* NbO2 [I4_1/amd], ε_biax = -3% in the (001) plane: PET-OMat-S (machine-learned potential) energy relative to the unstrained cell 49.66 meV/atom, mean in-plane stress, positive in tension -23.25 GPa
* AlTaO4 [Cmmm]: SevenNet-l3i5 (machine-learned potential) shear modulus (Hill average) 110.8 GPa, Young's modulus (Hill average) 283.3 GPa
* anti-Ruddlesden–Popper Ca4As2O [I4/mmm]: DFT (PBE) hole mass (harmonic mean over directions) 0.341 m_e
* ordered Sn0.5Ge0.5S0.5Se1.5 [Pm], ε_biax = +2.4% in the (001) plane: PBE+D3(BJ) volume 23.3 Å³/atom
* CaCo2O4 [Fd-3m]: DFT (PBEsol) energy of formation -1.65 eV/atom
* NiO [R-3m]: r2SCAN meta-GGA largest spin moment on one atom 1.531 μB; vs experimental value: ordered moment = 2 μB (rhombohedral, for Ni, neutron diffraction)
* ZrTiO4 [P-4m2]: DFT (PBE) energy of formation -3.12 eV/atom; vs experimental value: ZrTiO4 (Pbcn): formation enthalpy = -2024.1 kJ/mol, or -3.4964 eV/atom (298 K)
* In5P2As3 [Imm2], -0.75% biaxial strain in the (010) plane: HSE06 hybrid DFT computed smallest direct gap 0.730 eV; vs experimental value: In5P2As3 (alloy, F-43m): band gap = 0.79 eV (film, 77 K, photoluminescence)